Computed values

| Crystal | Symmetry | Case | Theory | Remark | Calculated E_g [eV] | experiment |
|---|---|---|---|---|---|---|
| Al4NiRhRu2 | Pmm2, orthorhombic | -1% strain applied along the [100] axis | HSE06 | - | 0.00 | - |
| RhLiRbCsBr6 | P3m1, trigonal | - | B3PW91 | - | 3.26 | - |
| Zn2Mg2S3Se | P3m1, trigonal | - | HSE06 | - | 2.96 | - |
| ZnAg2SiS2Se2 | C2, monoclinic | - | evGW@r²SCAN | - | 2.12 | - |
| SnCaO3 | R-3, rhombohedral | +2% biaxial strain parallel to (0001), zero out-of-plane strain | DD-RSH-CAM | - | 5.96 | unstrained SnCaO3 (R-3): band gap 4.4 eV (powder, optical absorption) |
| LiSi | P3m1, trigonal | - | MN15-L | - | 0.00 | - |
| AlAgSiS4 | I-4, tetragonal | +0.5% biaxial strain parallel to (001) | PBEsol | - | 2.74 | - |
| LiAg4I5 | R-3m, rhombohedral | - | HSE06 | - | 2.21 | - |
| CdAg2GeSeTe3 | Cm, monoclinic | -1% strain applied along the [100] axis | rSCAN | doubtful: the gap is so narrow that the bands may be crossed or inverted | 0.12 | - |
| ordered HfZn0.5Cd0.5 | P4/mmm, tetragonal | in the Hf2ZnIn lattice | HSE06 | - | 0.00 | - |
| LaRu3B2 | P6/mmm | - | LDA | - | 0.00 | - |
| AlSiS3 | P-31m, trigonal | in the InSiS3 lattice | HSE06+D3 | - | 2.65 | - |
| CdGaZn2Li | I-4m2, tetragonal | - | HSE06 | doubtful: it relaxed to a cell whose proportions differ from the given one's by over 8% | 0.00 | - |
| Mo2P3 | P-6m2, hexagonal | +0.75% biaxial strain parallel to (0001) | WC | - | 0.00 | - |
| Pt2FeCr | I-4m2, tetragonal | - | r2SCAN | - | 0.00 | - |
| Na2H2Cl3F | Pm, monoclinic | - | GW (G0W0 from r²SCAN) | - | 8.38 | - |